DFT results

- ordered Si0.1Ge0.9 in I-4m2, uniaxial [110] strain of -0.8%: r²SCAN atomic volume 22 Å3/atom
- gallium oxide in R-3, under an applied pressure of 6 GPa: r2SCAN+D3(BJ) atomic volume 10 Å3/atom [experimental value: Ga2O3 (C2/m) at ambient pressure: volume 10.44 Å³/atom (273 K, diffraction)]
- Ta2NbCN2 in Pm: MACE-MPA-0 (machine-learned potential) atomic volume 12 Å3/atom
- HgMg3O4 in P-4m2: HSE06 atomic volume 13 Å3/atom